First-principles data

- Mg6CuSb [Amm2]: PBEsol average volume per atom 21 Å3/atom
- Hf3GeO8 [Cmmm], at 9 GPa: PBEsol average volume per atom 10 Å3/atom
- Ir2CoNi5Si8 [Pm], at 6 GPa: PBE average volume per atom 12 Å3/atom
- SnGeSb2Te5 [Cm], +1% uniaxial strain along [001]: r2SCAN average volume per atom 33 Å3/atom
- half-Heusler CoNbSb: LDA average volume per atom 17 Å3/atom
- CdCu3O4 [Pm], at 10 GPa: PET-OMat-S (machine-learned potential) average volume per atom 11 Å3/atom
- face-centered cubic Pt, at 12 GPa: MEAM (force field) average volume per atom 14 Å3/atom; vs lab value: Pt (Fm-3m) at ambient pressure: volume = 15.09 Å³/atom (diffraction)
- PdPt2Ni [Pmmm], -1.2% uniaxial strain along [010]: LDA (remark: doubtful) average volume per atom 14 Å3/atom
- L12 MnNi3, +1% biaxial strain in the (111) plane: MEAM (force field) average volume per atom 11 Å3/atom; vs lab value: unstrained MnNi3 (Pm-3m): volume = 11.60 Å³/atom (diffraction)
- CuNiTi2 [P21/m], -0.75% uniaxial strain along [001]: MACE-MPA-0 (machine-learned potential) average volume per atom 14 Å3/atom
- W3MoS6Se2 [Cm], -1.6% uniaxial strain along [001]: PET-OMAD-S+D3(BJ) (machine-learned potential) average volume per atom 17 Å3/atom
- Ni3Nb [I4/mmm], at 6 GPa: PBEsol average volume per atom 12 Å3/atom; vs lab value: Ni3Nb (I4/mmm) at ambient pressure: volume = 12.14 Å³/atom (diffraction)